Computed values

NaAg$_{3}$Br$_{3}$I (P4/mmm, #123) was studied in PET-OMAD-S (machine-learned potential), where its shear modulus (Hill average) equals 10.92 GPa, its Young's modulus (Hill average) equals 30.03 GPa, its highest zone-centre vibration of the computed cell equals 210.4 cm⁻¹, its Poisson's ratio (Hill average) equals 0.376, its longitudinal speed of sound in a polycrystal equals 3.018 km/s and its transverse speed of sound in a polycrystal equals 1.347 km/s. As measured, MgWO4 (P2/c) has a volume of 10.98 Å³/atom (diffraction). magnesium tungsten oxide (MgWO$_{4}$) (P2$_{1}$/c, #14) was studied in LDA, where its volume equals 27 Å³/atom.